Crystal	Space group	System	Method	Result	observed
KScCl$_3$	P6$_3$/mmc, No. 194	-	HSEsol	maximum local magnetic moment 0.35 μ_B; net magnetization 0.00 T	-
KBa2Nb3O10	Amm2	-	r2SCAN meta-GGA	calculated density 5.13 g/cm³; cohesion energy 6.33 eV atom⁻¹	-
BaMg2(PO4)2	P-3	-	r2SCAN meta-GGA	formation energy -2.94 eV atom⁻¹	-
Li7Ag5Se6	C2	-	r2SCAN meta-GGA	calculated density 5.04 g/cm³; energy above the lowest-energy combination of other phases 15 meV per atom; cohesion energy 3.13 eV atom⁻¹	-
Sm3ZrBi5	P63/mcm	-	r2SCAN meta-GGA	formation energy -0.86 eV atom⁻¹	-
BaCaP$_2$O$_6$	P312, No. 149	-	r2SCAN+rVV10	atomic volume 15.6 Å³/atom	-
Sc$_2$Mg$_5$TiNi$_2$	P4/mmm, No. 123	-	DFT (PBE)	calculated density 3.18 g/cm³; energy above the lowest-energy combination of other phases 20 meV per atom; cohesion energy 3.24 eV atom⁻¹; DOS at E$_F$ 0.74 per eV per atom	-
Mg$_2$SiSe$_4$	Pnma, No. 62	-	HSEsol	net magnetization 0.00 Bohr magnetons per atom	-
BaSrI$_4$	I4$_1$/amd, No. 141	-	r2SCAN+rVV10	atomic volume 44.5 Å³/atom	-
LiSr$_2$SiO$_4$F	P2$_1$/m, No. 11	-	r2SCAN meta-GGA	net magnetization 0.00 Bohr magnetons per atom	-
CaRuSi	P4/nmm	-	r2SCAN meta-GGA	calculated density 4.68 g/cm³; energy above the lowest-energy combination of other phases -66 meV per atom; cohesion energy 5.07 eV atom⁻¹; DOS at E$_F$ 0.32 per eV per atom	-
NaSrRu2O6	I4/mmm	-	r2SCAN meta-GGA	net magnetization 0.50 Bohr magnetons per atom	-
NiCoAl$_2$O$_6$	R3, No. 146	-	r2SCAN+U	maximum local magnetic moment 1.63 μ_B; net magnetization 0.40 T; energy of the lowest non-ferromagnetic order relative to the ferromagnetic state 1.7 meV per magnetic atom	-
Rb$_2$MgSiS$_4$	C2, No. 5	start: r²SCAN	GW (G0W0@r2SCAN)	calculated energy gap 5.39 eV	-
LuVO$_3$ perovskite	-	-	r2SCAN+U	calculated density 8.31 g/cm³; energy above the lowest-energy combination of other phases -22 meV per atom	-
USeS	P$\bar{6}$2m, No. 189	-	r2SCAN meta-GGA	atomic volume 22.1 Å³/atom	-
VAu$_4$	I4/m, No. 87	-	DFT (PBE)	net magnetization 0.00 Bohr magnetons per atom	saturation moment per atom 0.2013 μB (pulsed-field magnetization)
Ni$_4$O$_5$	I4/m, No. 87	-	r2SCAN meta-GGA	formation energy -1.04 eV atom⁻¹	-
Sr$_2$MgS$_3$	P$\bar{3}$m1, No. 164	-	HSE06 hybrid DFT	calculated minimum direct band gap 4.14 eV	-
NaFe$_2$F$_6$	P4$_2$nm, No. 102	-	r2SCAN+U	calculated density 3.69 g/cm³; energy above the lowest-energy combination of other phases 1 meV per atom	-
CsLaO$_2$	P$\bar{3}$m1, No. 164	-	r2SCAN+rVV10	atomic volume 21.8 Å³/atom	-
MnAsO$_2$F	Pmn2$_1$, No. 31	-	r2SCAN+U	maximum local magnetic moment 4.13 μ_B; net magnetization 0.00 T; energy of the lowest non-ferromagnetic order relative to the ferromagnetic state -15.2 meV per magnetic atom	-
Pb2YbCl6	C2/m	-	r2SCAN meta-GGA	atomic volume 29.0 Å³/atom	-
Ba$_2$Mn$_3$AsP$_3$	Imm2, No. 44	-	r2SCAN meta-GGA	r²SCAN-calculated μ_0M_s 0.00 T	-